Computed values

crystal  symmetry  system  method  remark  result  observed
ZnK4Sb2  R-3m  -  hybrid DFT (HSE06)  -  mean electron mass 0.24 electron masses  -
Mo5W4  I4/mmm  -  DFT (r2SCAN)  -  lattice constant a 9.471 Å; lattice constant c 3.162 Å; density 14.23 g/cm³; mean distance to the nearest neighbour 2.735 Å; shortest distance between two atoms 2.735 Å  -
gallium antimonide (GaSb)  -  (100) surface slab, about 14 Å thick, with As for the outermost Sb  rSCAN  -  density of states within about 0.2 eV of the Fermi level 0.337 states/eV per atom  -
alpha-lithium iodate  -  -  DFT (PBEsol)  -  volume 13 Å³ per atom  volume = 13.44 Å³/atom (diffraction)
ZnAu2Ni  P4mm  (110) surface, 8.1 Å film  hybrid DFT (HSE06)  -  calculated band gap 0.0 eV  -
Pd13B2  P-1  Cd_Pd defect (site 6 of 7), 1 in 26  hybrid DFT (HSE06)  -  density of states within about 0.4 eV of the Fermi level 0.378 states/eV per atom  -
Cu5PtSc6  Cmmm  (010) surface, 6.8 Å film  hybrid DFT (HSE06)  -  work function 3.5 eV  -
SnAuTm  F-43m  -  DFT (r2SCAN)  -  volume 25 Å³ per atom  volume = 23.86 Å³/atom (diffraction)
strontium hafnate (SrHfO3)  R-3c  Sr_Hf (q = 0) defect, 40-atom cell  hybrid DFT (HSE06)  -  calculated widest gap near the Fermi level 4.619 eV; calculated gap between filled and empty levels 0.000 eV; net spin moment of the cell 2 μB; largest spin moment on one atom 0.255 μB  undoped SrHfO3 (cubic perovskite, Pm-3m): band gap = 6.1 eV
Sn3CuNi3  Cm  (010) surface, 10.1 Å film  DFT (PBEsol)  -  work function 4.6 eV  -
TiIrCuAl6  P4mm  neutral Al vacancy (next to 6 Al, 2 Cu and 2 Ir), 36-atom cell, from the pure elements  DFT (r2SCAN)  -  defect formation energy 1.3 eV  -
Ni6CoFe3  P21/m  (010) surface, 8.0 Å film  DFT (PBEsol)  -  surface energy 2.4 J/m²  -
RuCa2LiO6  P21/c  Li_Ru (q = 0) defect, 40-atom cell  DFT (PBEsol)  -  density of states within about 0.4 eV of the Fermi level 0.361 states/eV per atom; spin polarisation near the Fermi level -45.31 %; net spin moment of the cell 3.013 μB; largest spin moment on one atom 0.554 μB  -
Au3Ag8  C2/m  (100) surface, 13.1 Å film  hybrid DFT (HSE06)  -  calculated band gap 0.0 eV  -
Mo8TaTi3  Immm  (001) surface, 14.3 Å film  DFT (PBEsol)  -  calculated band gap 0.0 eV  -
AgCuSb2  Pm  -  HSEsol  doubtful: it includes the strain energy of another functional's geometry  energy of mixing from AgSb and CuSb in the Cmcm structure 28.03 meV/atom  -
lithium oxide (Li2O)  P42/mnm  (001) surface, 18.4 Å film  DFT (PBEsol)  -  calculated band gap 3.1 eV  bulk Li2O (Fm-3m): optical gap = 6.6 eV (optical absorption)
ZnO  I4/m  (100) surface, 8.2 Å film  DFT (r2SCAN)  -  electron affinity 3.9 eV  ZnO (P63mc): electron affinity = 4.3 eV (n-type)
AlGaIn4N6  P3  O_i (q = 0) defect, 36-atom cell, from the pure elements  DFT (PBEsol)  -  defect formation energy 0.3 eV  -
Cd3Mg3Se2Te4  P3m1  In_Mg defect (site 2 of 3), 1 in 9  DFT-LDA  doubtful: it includes the strain energy of another functional's geometry  substitution energy 2.1 eV  -
Cd5S3Se2  Imm2  -  r2SCAN+D4  -  calculated band gap 1.2 eV  -
Ga2ZnY3  P4/mmm  (110) surface, 5.0 Å film  SevenNet-l3i5 (machine-learned potential)  -  surface energy 0.8 J/m²  -
NbLaNaKO5  P4/nmm  Ge_Nb defect, 1 in 4  CAM-B3LYP  -  calculated widest gap near the Fermi level 3.928 eV; calculated gap between filled and empty levels 3.820 eV; net spin moment of the cell 1 μB; largest spin moment on one atom 0.243 μB  -
SnAg2S2Te  Cmc21  (100) surface, 12.3 Å film  DFT (PBEsol)  -  surface energy 0.2 J/m²  -
Sb2SeTe2  P21/m  sheet, 3 layers  HSE06+D3  -  electron affinity 4.4 eV  -
RuTa8  I4/mmm  (110) surface, 6.9 Å film  hybrid DFT (HSE06)  doubtful: it includes the strain energy of another functional's geometry  surface energy 2.9 J/m²  -
YPt3As  I4mm  (100) surface, 8.0 Å film  DFT (r2SCAN)  -  calculated band gap 0.0 eV  -
Cu2YSi2  -  (100) surface slab, about 8 Å thick, with Ag for the outermost Cu  hybrid DFT (HSE06)  -  density of states within about 0.2 eV of the Fermi level 0.311 states/eV per atom  -
Ga2Ru2LaB  P4/mmm  Li_Ga defect, 1 in 8  DFT (r2SCAN)  -  density of states within about 0.4 eV of the Fermi level 0.381 states/eV per atom  -
Ag2RhSr4  -  (110) surface slab, about 13 Å thick (on the ordered crystal's own axes), with Na for the outermost Sr  DFT (PBEsol)  -  mean distance to the nearest neighbour 2.871 Å; height between the outermost atoms 11.64 Å; distance from a replaced site to the nearest atom of the rest of the film 2.984 Å  -
SnSSe  C2/m  freestanding sheet, 2 layers  rVV10  doubtful  mean electron mass 0.37 electron masses  -
La3Zn2  I4/mmm  -  DFT (r2SCAN)  -  density of states within about 0.4 eV of the Fermi level 0.984 states/eV per atom  -